1. CuAuS (Cmcm): hybrid DFT (HSE06) computed minimum direct band gap 1.333 eV
2. Ag3MnTi4 (P4/mmm): hybrid DFT (HSE06) magnetization M 0.30 μB/atom
3. RuSr2S4 (I4/mmm), under 1 GPa: DFT (r2SCAN) density of states within about 0.2 eV of the Fermi energy 0.632 states/eV per atom
4. ErRbS2 (R-3m), under 4 GPa: MACE-MPA-0+D3(BJ) (machine-learned potential) average volume per atom 24.3 Å^3/atom; vs experiment: ErRbS2 (R-3m) at ambient pressure: volume = 26.67 Å³/atom (293 K, diffraction)
5. FeTa6P2 (P-62m): DFT (r2SCAN) density of states within about 0.2 eV of the Fermi energy 0.658 states/eV per atom
6. ordered GaSb0.25As0.75 (P63mc), same cell size and shape as Ga4SbP3: PET-OMat-S (machine-learned potential) elastic stiffness constant C44 28.09 GPa, Poisson's ratio (Voigt–Reuss–Hill average) 0.314, aggregate compressional wave velocity VP 4.757 km/s, transverse sound velocity vt of the polycrystalline aggregate 2.478 km/s, θD from elastic constants 290.5 K
7. CrAgTe2 (Cm): DFT (LDA) (remark: not the ground state) magnetization M 0.00 μB/atom
8. CoScC2 (P4/nmm): SOGGA ΔEf -0.40 eV/atom
9. Zn3Li4 (P6/mmm): PET-OMAD-S (machine-learned potential) ΔEf -0.15 eV/atom
10. C2H8N4O3 (P21/c): r²SCAN+D3(BJ) shortest center-to-vertex distance in the H coordination polyhedron 0.979 Å, maximum first-shell bond length around hydrogen 1.031 Å
11. ordered MgS0.25Te0.75 (R3m): MACE-MPA-0 (machine-learned potential) lowest ω_opt(Γ) (< 0 if imaginary) 29.84 1/cm
12. ScRhCoGe (F-43m), at 15 GPa: DFT (LDA) magnetization M 0.17 μB/atom
13. In3AgSb2Te2 (P-4m2): DFT-PBEsol lowest ω_opt(Γ) (< 0 if imaginary) 28.69 1/cm
14. Ag8Zr (I4/mmm): vdW-DF3-opt1 density of states within about 0.2 eV of the Fermi energy 0.650 states/eV per atom
15. AgNa4Cl5 (Immm): hybrid DFT (HSE06) computed minimum direct band gap 4.633 eV, Voigt–Reuss–Hill shear modulus 13.53 GPa, Hill Young's modulus EH 34.91 GPa, Poisson's ratio (Voigt–Reuss–Hill average) 0.290, aggregate compressional wave velocity VP 4.049 km/s, transverse sound velocity vt of the polycrystalline aggregate 2.203 km/s
16. Al5GaP4As2 (Cm), (001) plane strained biaxially by -1%: PET-OMAD-S+D3(BJ) (machine-learned potential) ΔE vs. the undeformed cell 1.733 meV per atom, mean in-plane stress σ∥ (positive = tensile) -1.375 GPa
17. Be3Hg2S4Se (I-4m2): DFT (r2SCAN) lowest ω_opt(Γ) (< 0 if imaginary) 22.49 1/cm
18. Sc2O3 (R-3c): DFT (r2SCAN) average volume per atom 11.8 Å^3/atom; vs experiment: Sc2O3 (Ia-3): volume = 11.92 Å³/atom (diffraction)
19. Nb3TiS4Se4 (P3m1): PBEsol+DMFT computed band gap 0.00 eV
20. Cu2Pt3 (R-3m): hybrid DFT (HSE06) computed band gap 0.00 eV
21. Al4NiCo2Ru (P4/mmm), +2.4% (100) biaxial strain, out-of-plane dimension fixed: HSE03 magnetization M 0.22 μB/atom
22. HgCsN3O6 (R3), (0001) plane strained biaxially by -3%: DFT (r2SCAN) average volume per atom 15.1 Å^3/atom
23. C6H4ClNO (P21), at 1.5 GPa: HSE06+D3(BJ) computed minimum direct band gap 2.574 eV
24. Ti3ScN4 (P63/mmc): DFT-PBEsol ΔEf -1.93 eV/atom